1. GeSiTi (space group Amm2): r2SCAN unit-cell parameter a 3.614 angstrom, b lattice parameter 3.589 angstrom, lattice parameter c 13.99 angstrom, theoretical density 5.438 g/cm³, average nearest-neighbor distance ⟨d$_{NN}$⟩ 2.543 angstrom, minimum first-shell distance around Ge 2.455 angstrom
2. OY$_3$Zr (space group Pm$\bar{3}$m): r2SCAN unit-cell parameter a 4.844 angstrom, theoretical density 5.463 g/cm³, average nearest-neighbor distance ⟨d$_{NN}$⟩ 2.623 angstrom
3. Hf$_3$In$_6$Rh$_4$Sc$_3$ (space group Amm2): r2SCAN unit-cell parameter a 6.586 angstrom, b lattice parameter 12.86 angstrom, lattice parameter c 7.423 angstrom, theoretical density 9.354 g/cm³, average nearest-neighbor distance ⟨d$_{NN}$⟩ 2.814 angstrom
4. CdSSe$_5$Zn$_5$ (space group P3m1): PBEsol unit-cell parameter a 3.996 angstrom, lattice parameter c 19.72 angstrom, theoretical density 5.274 g/cm³, average nearest-neighbor distance ⟨d$_{NN}$⟩ 2.426 angstrom
5. monoclinic Ba$_2$BiO$_6$Ta, [010] axis strained uniaxially by -4.5%: HSE06 unit-cell parameter a 10.52 angstrom, b lattice parameter 5.766 angstrom, lattice parameter c 6.207 angstrom, theoretical density 8.213 g/cm³, average nearest-neighbor distance ⟨d$_{NN}$⟩ 2.166 angstrom, minimum first-shell distance around Ta 1.978 angstrom
6. BiIn (space group P$\bar{6}$m2), [0001] axis strained uniaxially by -1%: r2SCAN unit-cell parameter a 3.409 angstrom, theoretical density 9.081 g/cm³, average nearest-neighbor distance ⟨d$_{NN}$⟩ 3.409 angstrom, minimum first-shell distance around In 3.409 angstrom, avg. transverse strain ε$_T$ 0.391 %
7. N$_4$NbTiV$_2$ (space group P4/mmm), biaxially strained by -1% in the (110) plane: r2SCAN unit-cell parameter a 2.988 angstrom, lattice parameter c 8.364 angstrom, theoretical density 6.643 g/cm³, average nearest-neighbor distance ⟨d$_{NN}$⟩ 2.061 angstrom, minimum first-shell distance around Ti 2.049 angstrom, longest Ti–neighbour distance in the first coordination sphere 2.129 angstrom
8. SnTe$_2$ (space group P6$_3$mc): r2SCAN+D3(BJ) unit-cell parameter a 4.153 angstrom, lattice parameter c 12.74 angstrom, theoretical density 6.526 g/cm³, average nearest-neighbor distance ⟨d$_{NN}$⟩ 2.964 angstrom, minimum first-shell distance around Sn 2.960 angstrom, longest Sn–neighbour distance in the first coordination sphere 2.972 angstrom
9. C$_{12}$H$_{10}$Cl$_2$ZnN$_2$O$_4$ (space group P$\bar{1}$), [100] axis strained uniaxially by +3%: HSE06+D3 unit-cell parameter a 3.713 angstrom, b lattice parameter 6.536 angstrom, lattice parameter c 13.94 angstrom, theoretical density 1.920 g/cm³, average nearest-neighbor distance ⟨d$_{NN}$⟩ 1.254 angstrom, minimum first-shell distance around O 1.015 angstrom
10. TiS2 (space group R-3m): r2SCAN+D3(BJ) unit-cell parameter a 3.404 angstrom, lattice parameter c 18.67 angstrom, theoretical density 2.978 g/cm³, average nearest-neighbor distance ⟨d$_{NN}$⟩ 2.416 angstrom, minimum first-shell distance around Ti 2.416 angstrom, longest Ti–neighbour distance in the first coordination sphere 2.416 angstrom; vs experimental value: TiS2 (P-3m1): density 3.22 g/cm³ (approximate)
11. NiSb$_4$Te$_7$ (space group P$\bar{3}$m1), at a pressure of 2 GPa: r2SCAN+rVV10 unit-cell parameter a 4.118 angstrom, lattice parameter c 23.18 angstrom, theoretical density 7.019 g/cm³, average nearest-neighbor distance ⟨d$_{NN}$⟩ 2.914 angstrom, minimum first-shell distance around Te 2.704 angstrom, longest Te–neighbour distance in the first coordination sphere 3.119 angstrom
12. Au$_5$W (space group P$\bar{6}$2m), biaxially strained by +1.2% in the (0001) plane: r2SCAN unit-cell parameter a 5.028 angstrom, lattice parameter c 4.741 angstrom, theoretical density 18.70 g/cm³, average nearest-neighbor distance ⟨d$_{NN}$⟩ 2.827 angstrom, minimum first-shell distance around Au 2.766 angstrom, longest Au–neighbour distance in the first coordination sphere 2.974 angstrom
13. BiFe$_2$O$_8$Sb (space group Immm): HSE06 unit-cell parameter a 6.294 angstrom, b lattice parameter 6.502 angstrom, lattice parameter c 6.727 angstrom, theoretical density 6.881 g/cm³, average nearest-neighbor distance ⟨d$_{NN}$⟩ 1.997 angstrom, minimum first-shell distance around Sb 1.978 angstrom
14. InGaBi2 (space group I-42d), +3.6% biaxial strain in the (001) plane: r2SCAN unit-cell parameter a 6.800 angstrom, lattice parameter c 12.53 angstrom, theoretical density 6.907 g/cm³, average nearest-neighbor distance ⟨d$_{NN}$⟩ 2.829 angstrom, minimum first-shell distance around Ga 2.786 angstrom, longest Ga–neighbour distance in the first coordination sphere 2.786 angstrom
15. Al6C3N2 (space group R-3m), at 3 GPa: r2SCAN unit-cell parameter a 3.236 angstrom, lattice parameter c 40.00 angstrom, theoretical density 3.103 g/cm³, average nearest-neighbor distance ⟨d$_{NN}$⟩ 1.889 angstrom, minimum first-shell distance around Al 1.808 angstrom, longest Al–neighbour distance in the first coordination sphere 1.994 angstrom; vs experimental value: Al6C3N2 (15R, R-3m) at ambient pressure: a = 3.248, c = 40.03 Å; Al6C3N2 (R-3m) at ambient pressure: density 3.076 g/cm³ (X-ray density, X-ray diffraction)
16. Ag$_6$AlCu$_3$In$_2$ (space group C2/m): PBEsol unit-cell parameter a 9.865 angstrom, b lattice parameter 5.629 angstrom, lattice parameter c 6.884 angstrom, theoretical density 9.509 g/cm³, average nearest-neighbor distance ⟨d$_{NN}$⟩ 2.748 angstrom, β angle of the conventional unit cell 90.85 degrees
17. As$_3$B$_5$PSb (space group R3m): HSE06 unit-cell parameter a 3.407 angstrom, lattice parameter c 41.80 angstrom, theoretical density 5.115 g/cm³, average nearest-neighbor distance ⟨d$_{NN}$⟩ 2.048 angstrom, minimum first-shell distance around As 2.036 angstrom, longest As–neighbour distance in the first coordination sphere 2.085 angstrom
18. K$_4$NbO$_{12}$Ta$_3$ (space group Im$\bar{3}$m), biaxially strained by +1% in the (111) plane: HSE06 unit-cell parameter a 8.005 angstrom, theoretical density 6.373 g/cm³, average nearest-neighbor distance ⟨d$_{NN}$⟩ 2.163 angstrom, minimum first-shell distance around O 1.999 angstrom, longest O–neighbour distance in the first coordination sphere 2.004 angstrom, perpendicular strain ε$_⊥$ along the (111) normal -0.760 %
19. CuF$_4$Fe (space group Pbcn): PBE+U unit-cell parameter a 4.640 angstrom, b lattice parameter 12.79 angstrom, lattice parameter c 4.965 angstrom
20. F$_4$Si (space group C2/c): r2SCAN+D3(BJ) (remark: doubtful) unit-cell parameter a 8.800 angstrom, b lattice parameter 4.236 angstrom, lattice parameter c 8.171 angstrom
21. stannite CdCu$_2$SiTe$_4$, biaxially strained by -1.2% in the (110) plane: HSE06 unit-cell parameter a 6.151 angstrom, lattice parameter c 11.76 angstrom, theoretical density 5.808 g/cm³, average nearest-neighbor distance ⟨d$_{NN}$⟩ 2.577 angstrom, minimum first-shell distance around Cd 2.827 angstrom, longest Cd–neighbour distance in the first coordination sphere 2.845 angstrom; vs experimental value: unstrained CdCu2SiTe4 (stannite, I-42m): density 5.86 g/cm³ (300 K, X-ray); unstrained CdCu2SiTe4 (tetragonal, I-42m): a = 6.101 Å
22. CoFe$_4$Mn$_3$ (space group P2/m), at a pressure of 15 GPa: PBEsol unit-cell parameter a 2.348 angstrom, b lattice parameter 3.882 angstrom, lattice parameter c 8.924 angstrom, theoretical density 9.161 g/cm³, average nearest-neighbor distance ⟨d$_{NN}$⟩ 2.338 angstrom, minimum first-shell distance around Co 2.348 angstrom
23. As$_2$Mo (space group C2/m), biaxially strained by +1% in the (010) plane: r2SCAN unit-cell parameter a 9.163 angstrom, b lattice parameter 3.305 angstrom, lattice parameter c 7.822 angstrom, theoretical density 7.906 g/cm³, average nearest-neighbor distance ⟨d$_{NN}$⟩ 2.558 angstrom, minimum first-shell distance around Mo 2.587 angstrom; vs experimental value: As2Mo (monoclinic, C2/m): a = 9.064, c = 7.718 Å (single crystal, X-ray diffraction, on the paper's own axes)
24. HgSnSeTe (space group P63mc), at 1.5 GPa: r2SCAN+rVV10 unit-cell parameter a 4.188 angstrom, lattice parameter c 16.47 angstrom, theoretical density 6.981 g/cm³, average nearest-neighbor distance ⟨d$_{NN}$⟩ 2.729 angstrom, minimum first-shell distance around Hg 2.613 angstrom, longest Hg–neighbour distance in the first coordination sphere 2.790 angstrom